formula  symmetry  experiment  functional  volume per atom [Å³ per atom]
LaRhNP  P4/nmm  -  PET-MAD-S 1.6 (machine-learned potential)  15.8
ZrVCo  Imma  -  PET-OMat-S (machine-learned potential)  15.1
Ti2CSb  R-3m  -  SevenNet-l3i5 (machine-learned potential)  15.1
BeZnGe2As4  I-4  -  r2SCAN  21.1
HfAgCu  P4/mmm  -  r2SCAN  16.6
orthorhombic NiGe  Pnma  volume 13.40 Å³/atom (diffraction)  r2SCAN  13.3
CdAlBiTe  R3m  -  PBEsol  32.8
Pd5Ni  P4/mmm  -  EAM (force field)  14.2
Ti4Ru5Al  P4/mmm  -  SevenNet-0 (machine-learned potential)  14.5
LaTi2O6  I-42m  -  PBEsol  12.6
Ni7AgAu4In4  P-43m  -  r2SCAN  14.9
AgGaOS  P21/c  -  MACE-MPA-0 (machine-learned potential)  19.4
Fr2Se  Fm-3m  -  r2SCAN  53.0
Sn7GeTe8  Cm  -  rev-vdW-DF2  31.6
Sc2Mo2C3  P-1  -  HSE06  12.8
α″-Fe8N  -  -  PBEsol  10.6
Sr2CaMgCl8  Immm  -  SCAN+rVV10  28.6
Mg4In5Ga  P4/mmm  -  PET-OMat-S (machine-learned potential)  23.5
MoSiGe  Cmmm  -  PET-OMat-S (machine-learned potential)  14.4
B4PAsSb2  R3m  -  r2SCAN  15.4
MgZrRhZn  F-43m  -  MACE-MPA-0 (machine-learned potential)  17.3
CoPd2Pt  R3m  -  PET-OMat-S (machine-learned potential)  14.4
V3W  Fm-3m  -  LDA+SOC  13.2
CdZnHg2STe3  Amm2  -  B3LYP  32.9